Computed values

Fe4CoAl2 in R-3m, at 2 GPa / PBEsol+SOC / net magnetic moment μ: 1.06 Bohr magnetons per atom
Sr2RuZnO6 in I4/m / HSE06 / net magnetic moment μ: 0.20 Bohr magnetons per atom
PbFeGe in Ima2, same cell size and shape as FeSnPb / PBEsol / net magnetic moment μ: 0.72 Bohr magnetons per atom
AlCo<sub>3</sub>Ti<sub>2</sub> in P4/mmm, ε<sub>biax</sub> = -2.25% in the (001) plane, all other strains zero / PBEsol / net magnetic moment μ: 0.23 Bohr magnetons per atom
Fe3B in I-42m, +3% biaxial strain in the (001) plane / BLYP / net magnetic moment μ: 1.36 Bohr magnetons per atom
CoFe<sub>2</sub> in P-3m1, ε<sub>biax</sub> = -2.4% in the (0001) plane / PBEsol / net magnetic moment μ: 2.23 Bohr magnetons per atom
MoGd<sub>2</sub>O<sub>2</sub> in I4/mmm, +2% [001] uniaxial strain / PBEsol / net magnetic moment μ: 3.56 Bohr magnetons per atom
Pt<sub>3</sub>Cr in I4/mmm, opposite spins on successive (110) layers / r²SCAN / net magnetic moment μ: 0.00 Bohr magnetons per atom [measured: Cr0.25Pt0.75 (Pm-3m): saturation moment per atom 0.63 μB (spontaneous magnetization)]
NbTiF<sub>6</sub> in Fm-3m / MS0 (remark: doubtful) / net magnetic moment μ: 0.38 Bohr magnetons per atom
V5MnFe4 in P4/mmm / r²SCAN (remark: doubtful) / net magnetic moment μ: 0.34 Bohr magnetons per atom
cubic perovskite MnCsCl<sub>3</sub>, ε<sub>biax</sub> = -1.5% in the (001) plane / r²SCAN / net magnetic moment μ: 0.00 Bohr magnetons per atom
Zr<sub>4</sub>CoN<sub>5</sub> in I4/m, FM ordering / rev-vdW-DF2 / net magnetic moment μ: 0.24 Bohr magnetons per atom